Computed values

* PuB12 [Fm-3m], +2% uniaxial strain parallel to [001]: HSE12s calculated band gap 0.00 eV
* CdAsP [I212121]: r2SCAN calculated band gap 0.82 eV
* MgCdHg2Se4 [P3m1], -2% biaxial strain parallel to (0001): r2SCAN (remark: doubtful: the gap is so narrow that the bands may be crossed or inverted) calculated band gap 0.08 eV
* Ca3SnHf2O9 [P4/mmm], pressurized to 1.5 GPa: PBEsol calculated band gap 3.22 eV
* LaF2I [R-3m], -3% biaxial strain in the (0001) plane: r2SCAN+D3(BJ) (remark: doubtful: two programs disagree under rev-vdW-DF2) calculated band gap 3.38 eV
* CaNiO2 [P4/mmm], pressurized to 12 GPa: LDA calculated band gap 0.00 eV
* LaLiCdAs2 [P3m1], +1.5% biaxial strain in the (0001) plane, other dimensions held: HSE06 calculated band gap 1.38 eV
* C40 CrSi2 [P6222], -0.75% biaxial strain in the (0001) plane: TASK calculated band gap 0.61 eV [measured: unstrained CrSi2 (P6222): band gap = 0.35 eV]
* MgHg2Zn3Te6 [Pmm2], pressurized to 3 GPa: HLE17 calculated band gap 1.26 eV
* Cu2ZnGaTe4 [Ama2]: v2-sregTM calculated band gap 0.00 eV
* CsTlCu2Cl4 [I222]: HSE06 (remark: doubtful: it relaxed to a cell whose proportions differ from the given one's by over 8%) calculated band gap 4.33 eV
* InAlAs2 [P3m1]: GW (G₀W₀@r2SCAN) calculated band gap 1.54 eV
* Ni2Ge [P-62m]: LDA calculated band gap 0.00 eV
* Mg2ZrPbO6 [R3]: RS-DDH calculated band gap 4.36 eV
* MnInSi [Pnma]: HSE06 calculated band gap 1.22 eV
* Ba4Al6O12Te [I-43m], using the Sr4Al6O12Te cell parameters: PBEsol calculated band gap 2.93 eV
* Sc2VNiO6 [P21/c]: N12 calculated band gap 0.00 eV
* Ba3SrIr2O9 [P-3m1]: PBEsol calculated band gap 0.00 eV
* Nb3Ru4Zn [R-3m]: HSE06 calculated band gap 0.00 eV
* CrFCl2 [Immm]: HSE12 calculated band gap 4.01 eV
* Pb3Cd2Se2Te3 [R3m]: HSE06 calculated band gap 0.71 eV
* MAX-phase V2GaC, +2% biaxial strain parallel to (0001): HSE06 calculated band gap 0.00 eV
* Mn7Pd9 [I4/mmm], pressurized to 6 GPa: r2SCAN (remark: not the ground state) calculated band gap 0.00 eV
* InYAl2N4 [P3m1]: HSE06 calculated band gap 2.43 eV